At the SevenNet-0 (machine-learned potential) level, the (100) facet of Sc$_2$InN$_3$ (P4/nmm) (6.4 Å thick layer) shows a specific surface energy of 1.81 J/m².
According to r2SCAN+rVV10, Fe replacing vanadium in VMoRu (P4/nmm) (substitution level 1/8) has a DOS within ~0.4 eV of E$_F$ of 0.717 states/eV per atom, an electron spin polarization in an energy window around E$_F$ of 6.24 %, a M$_{tot}$ per cell of 3.689 Bohr magnetons and a largest atomic spin magnetic moment of 3.000 Bohr magnetons.
According to optB88-vdW, Ga substituting for In in YSc2InN4 (Pmmm) (1 in 4) has an energy of substitution of -0.45 eV.
According to B3LYP, Hf$_3$ZrS$_5$Se$_3$ (P3m1) has a calculated widest band gap in the vicinity of the Fermi level of 1.239 eV and a calculated E$_{gap}$ (HOMO-LUMO) of 1.239 eV.
At the HSE06 level, neutral Nb on the Ta site (site 2 of 2) in TaNbAsP (Pc) (32-atom supercell) shows a calculated E$_{gap}$ (HOMO-LUMO) of 0.000 eV.
At the PBEsol level, the (110) facet of MgY$_2$Ag (P4/mmm) (13.0 Å thick layer) shows a specific surface energy of 1.11 J/m².
According to PBEsol, a neutral missing Bi atom in BiSO (I4/mmm) (30-atom supercell) (remark: doubtful: the moment doesn't fit the electron count, so bands are partly filled on this k-mesh) has a M$_{tot}$ per cell of 1.14 Bohr magnetons and a largest atomic spin magnetic moment of 0.070 Bohr magnetons.
According to HSE06, a neutral missing Ir atom in IrAlF$_6$ (R$\bar{3}$) (32-site supercell, all Δμ = 0 relative to the elemental phases) (remark: doubtful) has a formation enthalpy of 5.48 eV.
According to r2SCAN+rVV10, the (110) facet of BeCdO$_2$ (I$\bar{4}$2d) (4.9 Å thick layer) has an ionization potential (IP) of 5.89 eV.
According to r²SCAN, BaSr$_3$Cu$_4$O$_6$ (P1) has an effective mass of electrons of 0.85 mₑ.
At the PBEsol level, the (110) facet of TiNi$_4$Al$_5$ (P4/mmm) (4.0 Å thick layer) shows a specific surface energy of 1.83 J/m².
At the r²SCAN level, Au replacing Ag in LaAg$_4$Zn (F$\bar{4}$3m) (substitution level 1/16) shows a cell length a of 7.887 Å, a ⟨d$_{NN}$⟩ (dopant site, 6-fold coordination) of 2.821 Å and a ΔV/V (per-atom volumes) of 0.064 %.
According to PBEsol, a neutral missing Ir atom in ZrIrRhIn (I$\bar{4}$m2) (32-site supercell, all Δμ = 0 relative to the elemental phases) has a formation enthalpy of 1.81 eV.
According to SevenNet-l3i5 (machine-learned potential), a neutral missing Sr atom (12-fold site) in tristrontium diphosphide (P$\bar{3}$m1) (30-atom supercell, P-rich conditions) has a formation enthalpy of -0.37 eV.
At the HSE06 level, the (11$\bar{2}$0) facet of BaGaSnH (P3m1) (9.0 Å thick layer) shows an electron affinity χ of 3.15 eV.
At the r2SCAN+SOC level, Sr3Pt7Zn2 (C2/m) shows a DOS within ~0.4 eV of E$_F$ of 0.434 states/eV per atom.
At the r2SCAN+SOC level, neutral interstitial H in Sn$_3$GeSi$_{10}$ (Cm) (42-atom supercell) shows a DOS within ~0.4 eV of E$_F$ of 0.072 states/eV per atom.
According to r²SCAN, neutral interstitial N in ZrPS (C2/m) (30-atom supercell) has a DOS within ~0.4 eV of E$_F$ of 0.139 states/eV per atom.
According to r2SCAN+SOC, the (100) facet of Au$_2$Sn (I4/mmm) (13.0 Å thick layer) has a calculated electronic band gap of 0.00 eV.
According to HSEsol, inverse spinel ferrosoferric oxide has a DOS within ~0.4 eV of E$_F$ of 0.213 states/eV per atom, an electron spin polarization in an energy window around E$_F$ of -100 % and a largest atomic spin magnetic moment of 4.000 Bohr magnetons. Measurements on it find an ordered moment of 3.82 μB (for Fe, A site, polarized neutron diffraction).
At the r²SCAN level, a neutral missing Te atom (7-fold site) in Sc$_7$As$_2$Te$_2$ (Imm2) (33-atom supercell) (remark: doubtful: the average over energy may be far from the value at the Fermi level itself, and can even change the other way) shows a DOS within ~0.4 eV of E$_F$ of 0.908 states/eV per atom.
At the LDA level, neutral Si on the Ge site (site 2 of 5) in Ge$_5$Si$_4$C (Imm2) (50-atom supercell) shows a DOS within ~0.4 eV of E$_F$ of 0.072 states/eV per atom.
At the r2SCAN+rVV10 level, RhCoRu$_2$Ni$_2$ (Cm) shows a total magnetic moment per atom of 0.78 μ_B/atom.
According to HSE06, a neutral Sn vacancy (8-fold site) in SrAu3Sn2 (P-1) (24-atom cell) has a DOS within ~0.4 eV of E$_F$ of 0.288 states/eV per atom.
According to LDA, a neutral Ca vacancy in SrCa2Au (P4/mmm) (32-atom cell) has a DOS within ~0.4 eV of E$_F$ of 0.912 states/eV per atom.
According to HSE06, the (110) surface of ceria (CeO2) (Fm-3m) (9.5 Å film) has an ionization potential (IP) of 5.62 eV. In experiments on CeO2 (Fm-3m), the ionisation energy is 7.6 eV (film, (100) face, photoelectron spectroscopy).
According to PBEsol, Se replacing I in MgH$_4$O$_2$I$_2$ (C2/m) (substitution level 1/6) has a M$_{tot}$ per cell of 1 Bohr magnetons and a largest atomic spin magnetic moment of 0.554 Bohr magnetons.
At the r²SCAN level, the (001) facet of Hf$_2$VC$_3$ (I4/mmm) (13.3 Å thick layer) shows a calculated electronic band gap of 0.00 eV.
According to HISS, SrAuF4 (I4/mcm) has a DOS within ~0.4 eV of E$_F$ of 0.443 states/eV per atom.
According to PBEsol, Mo substituting for Sn in chalcopyrite CdSnP2 (I-42d) (1 in 8) (remark: doubtful: the moment doesn't fit the electron count, so bands are partly filled on this k-mesh) has a calculated widest band gap in the vicinity of the Fermi level of 0.214 eV and a calculated E$_{gap}$ (HOMO-LUMO) of 0.000 eV. Experimentally, undoped CdSnP2 (chalcopyrite, I-42d) has a band gap of 1.17 eV (direct, lowest interband transition A).
At the PET-MAD-S 1.6 (machine-learned potential) level, Ta$_6$Cu$_3$Pd (Amm2) shows a modulus of rigidity (Hill average) of 50.95 GPa, a Young's modulus E in the Hill approximation of 139.1 GPa, a maximum zone-centre vibrational frequency of the computational cell of 204.1 cm-1, a mixing energy relative to Ta$_3$Pd$_2$ and Ta$_3$Cu$_2$ in the I4/mmm structure of -13.28 meV atom⁻¹, an isotropic Poisson ratio (VRH) of 0.365 and a v$_L$ (polycrystal) of 4.066 km s⁻¹.
According to MS-B86bl, the (100) facet of CaRuRhAs$_2$ (I$\bar{4}$m2) (4.1 Å thick layer) has a calculated electronic band gap of 0.00 eV.